compound & space group & system & method & remark & result & lab value \\
\hline
ZrI2 (zirconium iodide) & - & neutral missing Zr atom in a sheet, 36-atom host supercell & DFT (r2SCAN) & - & E_vac − E_VBM 4.24 eV & - \\
tetragonal Ru2CoCuAl4 intermetallic & #99 & (110)-oriented surface, film thickness 4.2 Å & LDA+SOC & - & density of states within about 0.2 eV of the Fermi energy 1.175 states/eV per atom; largest local spin magnetic moment μ_spin 0.030 Bohr magnetons & - \\
cubic CuInAl4O8 (copper indium aluminum oxide) & #216 & neutral interstitial F, 28-atom host supercell & DFT (PBEsol) & - & total spin moment ms of the cell 1 Bohr magnetons; largest local spin magnetic moment μ_spin 0.476 Bohr magnetons & - \\
hexagonal WSi2 & #180 & Cd atom occupying a Si lattice site, site fraction 1/18 & hybrid DFT (HSE06) & - & calculated energy of the lowest unoccupied state relative to the highest occupied state 0.000 eV & - \\
orthorhombic Cu2GeS2Te(100) surface & #44 & film thickness 7.8 Å & PBEsol+U & doubtful: it includes the strain energy of another functional's geometry & γ_surf 0.41 J/m^2 & - \\
hexagonal TiCoSn intermetallic & #194 & (11-20)-oriented surface, film thickness 8.8 Å & DFT (LDA) & doubtful: it includes the strain energy of another functional's geometry & γ_surf 1.79 J/m^2 & - \\
monoclinic Nb11ReAl4 intermetallic & #9 & distant pair & hybrid DFT (HSE06) & doubtful: it includes the strain energy of another functional's geometry & pair binding energy (negative = bound) -0.033 eV & - \\
rhombohedral In2Te3 (indium telluride) & #167 & - & DFT (r2SCAN) & - & atomic volume 32.8 A^3/atom & In2Te3 (F-43m): volume 35.18 Å³/atom (diffraction) \\
tetragonal AgHg2AlSe4 (silver mercury aluminum selenide) & #121 & - & DFT (PBEsol) & - & K0 56 GPa & - \\
In2GaAs3 & R3 & Sn substituting for In (site 2 of 2), 1 in 8 & DFT (r2SCAN) & - & a 7.325 Å; c-axis length 20.71 Å; mean dopant–neighbour distance over the 4 closest atoms 2.728 Å; change in average atomic volume 0.905 % & - \\
monoclinic Al6P2As3Sb & #6 & S atom occupying a P lattice site (site 2 of 2), site fraction 1/8 & PET-OMAD-S+D3(BJ) (machine-learned potential) & - & ΔE_sub -0.79 eV & - \\
Fe6Co & R-3m & - & DFT (PBEsol) & - & aggregate shear-wave velocity VS 3.411 km s⁻¹; Debye temperature from elastic constants 510.4 K & - \\
tetragonal FeVO4 (iron vanadium oxide) & #119 & Zr atom occupying a vanadium lattice site, site fraction 1/4 & DFT (PBEsol) & doubtful & total spin moment ms of the cell 0.011 Bohr magnetons; largest local spin magnetic moment μ_spin 3.283 Bohr magnetons & - \\
tetragonal HfCo4Ge6 (hafnium cobalt germanide) & #121 & - & r2SCAN+rVV10 & doubtful: it includes the strain energy of another functional's geometry & ΔHf -0.19 eV per atom & - \\
cubic V7Rh intermetallic & #229 & - & hybrid DFT (HSE06) & - & density of states within about 0.4 eV of the Fermi energy 0.924 states/eV per atom & - \\
orthorhombic Cr3MoFe2 intermetallic & #38 & - & MACE-MPA-0 (machine-learned potential) & - & isotropic shear modulus μ (Hill approximation) 93.55 GPa; Young's modulus (Voigt–Reuss–Hill average) 241.4 GPa; maximum phonon frequency at Γ (simulation cell) 259.1 1/cm; Poisson's ratio νH in the Hill approximation 0.290; longitudinal wave speed cL in a polycrystal 6.270 km s⁻¹; aggregate shear-wave velocity VS 3.408 km s⁻¹ & - \\
Ba5SrTiO8 & Immm & - & OFR2 & doubtful: it includes the strain energy of another functional's geometry & ΔHf -2.79 eV per atom & - \\
BiIn2SbTe6 & - & neutral In-on-Te antisite (site 4 of 6) in a sheet, 20-atom cell, from the pure elements & DFT (LDA) & doubtful: it includes the strain energy of another functional's geometry & E_f 1.56 eV & - \\
Ti5In3 & Cmmm & Ga substituting for In (next to 4 In and 8 Ti), 1 in 12 & PET-OMat-S (machine-learned potential) & - & ΔE_sub -0.42 eV & - \\
monoclinic MoO2Cl2 & #9 & - & r2SCAN+rVV10 & - & a 14.29 Å; unit cell dimension b 3.927 Å; c-axis length 7.702 Å; calculated density 3.170 g/cm^3; ⟨dNN⟩ 1.949 Å; conventional unit cell angle β 105.5 ° & MoO2Cl2 (phase not stated): density 3.31 g/cm³ (290 K) \\
AcPtI (actinium platinum iodide) & - & Br atom occupying an I lattice site in a sheet, 25% Br doping & HSE12 & doubtful & electron affinity 3.91 eV & - \\
LiO2 & Pa-3 & (001) surface, 9.6 Å film & r2SCAN+D4 & - & electron affinity 4.71 eV & - \\
YMn2Ge2 & I4/mmm & (100) surface, 5.8 Å film & DFT (r2SCAN) & - & density of states within about 0.2 eV of the Fermi energy 0.626 states/eV per atom; spin polarization ratio near the Fermi energy 31.32 %; largest local spin magnetic moment μ_spin 4.057 Bohr magnetons & - \\
rhombohedral CaMgAu4In2 intermetallic & #166 & (11-20)-oriented surface, film thickness 11.9 Å & r2SCAN+SOC & doubtful: it includes the strain energy of another functional's geometry & γ_surf 0.78 J/m^2 & - \\